Simulation summary

* MnFe3 (space group P2/m, no. 10): PET-OMat-S (machine-learned potential) volume 11.2 Å³ per atom
* Ag4Sn3Se8 (space group R-3m, no. 166), -0.8% biaxial strain in the (11-20) plane: MACE-MPA-0 (machine-learned potential) volume 25.7 Å³ per atom
* YScN2 (space group C2): GGA-PBEsol volume 12.8 Å³ per atom
* Ba2MoAgO6 (space group C2/m, no. 12): r²SCAN volume 14.4 Å³ per atom
* ZrCo5 (space group F-43m, no. 216), -3.6% uniaxial strain along [111]: SevenNet-l3i5 (machine-learned potential) volume 12.6 Å³ per atom
* Pt5NiGe3 (space group Amm2, no. 38), at 9 GPa: r²SCAN volume 14.3 Å³ per atom
* Sr2Pd4ZnGe3 (space group P-4m2, no. 115): SevenNet-0 (machine-learned potential) volume 20.2 Å³ per atom
* ordered Sn0.5Ge0.5S (space group P4/mmm, no. 123): rVV10 volume 23.4 Å³ per atom
* SrCaMg2Zn2Ge4 (space group C222), -1% uniaxial strain along [001]: PET-OMAD-S (machine-learned potential) volume 20.6 Å³ per atom
* NbNiCo2 (space group P4/mmm, no. 123): PET-OMat-S (machine-learned potential) volume 12.2 Å³ per atom
* CV2 (space group P-3m1, no. 164), -2.4% uniaxial strain along [0001]: HISS volume 10.2 Å³ per atom [expt.: unstrained CV2 (Pbcn): volume = 10.99 Å³/atom (diffraction)]
* Ga5N4P (space group R3m): GFN1-xTB (tight binding) volume 15.0 Å³ per atom
* HfSnW2O10 (space group Cm, no. 8): r²SCAN volume 13.4 Å³ per atom
* α-quartz SiO2 (space group P3121): MACE-MPA-0 (machine-learned potential) volume 13.4 Å³ per atom [expt.: volume = 12.54 Å³/atom (diffraction)]
* Ga7P4Sb3 (space group R3m), -1.5% biaxial strain in the (11-20) plane: GGA-PBEsol volume 23.1 Å³ per atom
* magnesium orthogermanate (space group Fd-3m, no. 227), at 5 GPa: rigid-ion Morse (force field) volume 10.1 Å³ per atom [expt.: Mg2GeO4 (Fd-3m) at ambient pressure: volume = 10.01 Å³/atom (diffraction)]